Calculated properties

Within HSE, Mn substituting for Y in M-yttrium niobate (1/4 substitution) is found to have a computed maximum gap around the Fermi energy of 2.845 eV, a computed HOMO-LUMO gap of 2.845 eV, a net magnetic moment of the simulation cell (spin only) of 4 Bohr magnetons and a largest on-site spin moment of 3.762 Bohr magnetons. When undoped YNbO4 (C2/c) is measured, the optical gap is 4.4 eV (luminescence excitation spectrum).
Within r2SCAN+SOC, the (110) surface of VNb5 in C2/m (film thickness 9.2 Å) is found to have a density of states within about 0.2 eV of the Fermi energy of 1.319 states/eV per atom.
Within HSE, a (101)-cut slab of PtV8 (~11 Å slab cut parallel to {310} of the cubic parent structure, with Ta occupying the outermost V sites) (remark: doubtful: this k-mesh is coarse for a metal) is found to have a vacuum work function of 3.83 eV.
Within LDA, MgHgTe2 in C2/c is found to have a ΔHf of -0.41 eV per atom.
Within r2SCAN+rVV10, the (010) surface of scandium vanadate (ScVO4) in P2/c (film thickness 5.2 Å) is found to have a computed lowest direct bandgap of 3.199 eV. In experiments on bulk ScVO4 (I41/amd), the optical gap is 3.49 eV (77 K, lowest band of the luminescence excitation spectrum).
Within r²SCAN, Ni8Ta5 in R-3m is found to have an atomic volume of 13.3 A^3/atom.
Within LDA, Ag substituting for Ir in Ir2Mg2Si in C2/m (1/12 substitution) is found to have a density of states within about 0.4 eV of the Fermi energy of 0.390 states/eV per atom.
Within HSE, V substituting for Ge in CaGeO3 perovskite in Pnma (1 in 8) is found to have a lattice constant a of 5.301 Å, a cell length b of 7.430 Å, a cell parameter along the c axis of 5.268 Å, a mean distance between the dopant and its 6 nearest neighbours of 1.919 Å and a ΔV_atom/V_atom of 0.469 %.